Computed values

Calculations on wurtzite MgS (space group No. 186) with r2SCANh yield a cell volume per atom of 22.6 Å³/atom. Experimentally, MgS (Fm-3m) has a volume of 17.61 Å³/atom (diffraction).
With PBE, we obtain for cubic BiKS2 (space group No. 227) a cell volume per atom of 27.6 Å³/atom. Measurements on BiKS2 (R-3m) find a volume of 27.18 Å³/atom (293 K, diffraction).
With PBE, we obtain for tetragonal GaLiSe2 (space group No. 122) a cell volume per atom of 24.0 Å³/atom. Measurements on GaLiSe2 (Pna21) find a volume of 22.98 Å³/atom (diffraction).
With PBE, we obtain for orthorhombic Ta2SrO6 (space group No. 41) a cell volume per atom of 13.9 Å³/atom. Experiment gives Ta2SrO6 (Pnma) a volume of 13.12 Å³/atom (diffraction).
With r2SCAN+rVV10, we obtain for RhAsS (space group P213) a cell volume per atom of 16.2 Å³/atom.
With r2SCAN, we obtain for cubic IrTlCl6 (space group No. 216) a cell volume per atom of 28.3 Å³/atom.
Calculations on tetragonal ZnSrSbH (space group No. 129) with r2SCAN yield a cell volume per atom of 21.5 Å³/atom.
Calculations on orthorhombic TiK2O3 (space group No. 36) (spin-paired calculation) with r2SCAN+U yield a cell volume per atom of 19.1 Å³/atom.
Calculations on tetragonal Ir2UAs2 (space group No. 129) with r2SCAN yield a cell volume per atom of 18.1 Å³/atom.
With r2SCAN, we obtain for tetragonal Pt2MgLi3Sb2 (space group No. 122) a cell volume per atom of 16.4 Å³/atom.
With rev-vdW-DF2, we obtain for orthorhombic ThNTe2 (space group No. 63) a cell volume per atom of 26.2 Å³/atom.
With r2SCAN+rVV10, we obtain for tetragonal In2MnKCl5 (space group No. 123) a cell volume per atom of 28.7 Å³/atom.
Calculations on KAgCrF6 (space group P2/m) with r2SCAN+U yield a cell volume per atom of 15.5 Å³/atom.
Calculations on tetragonal Pd2YSi2 (space group No. 139) with r2SCAN yield a cell volume per atom of 17.0 Å³/atom.
With PBE, we obtain for tetragonal FeErSi (space group No. 129) a cell volume per atom of 17.3 Å³/atom.
Calculations on monoclinic FeCuF6 (space group No. 13) with r2SCAN yield a cell volume per atom of 12.0 Å³/atom.
With r2SCAN, we obtain for cubic Tm2CO (space group No. 227) a cell volume per atom of 14.3 Å³/atom.
With r2SCAN, we obtain for triclinic OsScLaKO6 (space group No. 1) a cell volume per atom of 12.7 Å³/atom.
With r2SCAN, we obtain for rhombohedral SnTi3B4 (space group No. 166) a cell volume per atom of 11.2 Å³/atom.
With PBE, we obtain for tetragonal Ni4TaP2 (space group No. 136) a cell volume per atom of 11.8 Å³/atom.
Calculations on Ba3ZrO5 (space group Immm) with HSE06 yield a cell volume per atom of 18.0 Å³/atom.
With r2SCAN, we obtain for trigonal HfFe2N2 (space group No. 164) a cell volume per atom of 11.3 Å³/atom.
Calculations on C20Sb3O2F5 (space group P1) with r2SCAN+rVV10 yield a cell volume per atom of 13.3 Å³/atom.
Calculations on tetragonal VSr3O4F (space group No. 140) with PBE yield a cell volume per atom of 15.1 Å³/atom.
Calculations on monoclinic Cu2O5Se (space group No. 12) with r2SCAN yield a cell volume per atom of 12.8 Å³/atom.
With PBE, we obtain for orthorhombic NiTbGe2 (space group No. 63) a cell volume per atom of 18.1 Å³/atom. As measured, it has a volume of 17.06 Å³/atom (diffraction).
Calculations on trigonal Ni3Li2F12 (space group No. 149) with r2SCAN yield a cell volume per atom of 9.8 Å³/atom.
Calculations on orthorhombic In3Pt5K4 (space group No. 38) with r2SCAN yield a cell volume per atom of 22.6 Å³/atom.
With PBE, we obtain for tetragonal InAu2AgI6 (space group No. 82) a cell volume per atom of 59.9 Å³/atom.
Calculations on hexagonal Mo3InTe3 (space group No. 176) with r2SCAN+rVV10 yield a cell volume per atom of 25.3 Å³/atom.
Calculations on monoclinic Zn2PdNiMn (space group No. 10) with r2SCAN yield a cell volume per atom of 13.2 Å³/atom.
Calculations on orthorhombic Fe2Y5Te2 (space group No. 63) with r2SCAN yield a cell volume per atom of 25.7 Å³/atom. In experiments on it, the volume is 25.20 Å³/atom (diffraction).